Simulation summary

zirconium titanate (Cmmm); DFT (PBE); lattice parameter a: 6.708 Å; cell parameter along the b axis: 6.779 Å; lattice parameter c: 3.133 Å; crystallographic density D_x: 4.734 g/cm³; mean nearest-neighbour distance: 2.006 Å [experiment: ZrTiO4 (orthorhombic, Pbcn): density = 5.06 g/cm³]
Mn2Fe3Ni5 (P2/m), +3% biaxial strain in the (001) plane; DFT (PBE); lattice parameter a: 6.428 Å; cell parameter along the b axis: 2.676 Å; lattice parameter c: 7.202 Å; crystallographic density D_x: 7.833 g/cm³; mean nearest-neighbour distance: 2.498 Å; shortest Ni–neighbor distance in the first coordination shell: 2.477 Å
TaNbC2 (R-3m), +3% biaxial strain in the (0001) plane; DFT (PBE); lattice parameter a: 3.262 Å; lattice parameter c: 15.21 Å; crystallographic density D_x: 10.58 g/cm³; mean nearest-neighbour distance: 2.265 Å; shortest Ta–neighbor distance in the first coordination shell: 2.259 Å; longest Ta bond length in the first coordination shell: 2.259 Å
anti-Ruddlesden–Popper Ca4As2O (I4/mmm), +1% uniaxial strain along [001]; DFT (PBEsol); lattice parameter a: 4.500 Å; lattice parameter c: 15.43 Å; crystallographic density D_x: 3.466 g/cm³; mean nearest-neighbour distance: 2.564 Å; shortest O–neighbor distance in the first coordination shell: 2.250 Å; longest O bond length in the first coordination shell: 2.250 Å [experiment: unstrained Ca4As2O (I4/mmm): a = 4.537 Å]
O3-NaRhO2, -3% biaxial strain in the (0001) plane; DFT (PBEsol); lattice parameter a: 3.028 Å; lattice parameter c: 15.68 Å; crystallographic density D_x: 6.317 g/cm³; mean nearest-neighbour distance: 2.117 Å; shortest Na–neighbor distance in the first coordination shell: 2.341 Å; longest Na bond length in the first coordination shell: 2.341 Å [experiment: unstrained NaRhO2 (R-3m): a = 3.097, c = 15.527 Å (diffraction)]
Sr2Ni2Cd (C2/c); DFT (PBE); lattice parameter a: 10.16 Å; cell parameter along the b axis: 5.939 Å; lattice parameter c: 8.140 Å; lattice angle β of the conventional cell: 103.3 deg
manganese selenide (P6_3/mmc); DFT (PBEsol); lattice parameter a: 3.679 Å; lattice parameter c: 6.046 Å; crystallographic density D_x: 6.274 g/cm³; mean nearest-neighbour distance: 2.607 Å; shortest Se–neighbor distance in the first coordination shell: 2.607 Å; longest Se bond length in the first coordination shell: 2.607 Å [experiment: a = 3.87, c = 6.3 Å (NiAs type, powder, 4.2 K, neutron diffraction); MnSe (Fm-3m): density = 5.45 g/cm³]
Pd2GeIn (C222), at 2.5 GPa; DFT (r2SCAN); lattice parameter a: 2.996 Å; cell parameter along the b axis: 8.575 Å; lattice parameter c: 5.306 Å; crystallographic density D_x: 9.752 g/cm³; mean nearest-neighbour distance: 2.607 Å; shortest Pd–neighbor distance in the first coordination shell: 2.584 Å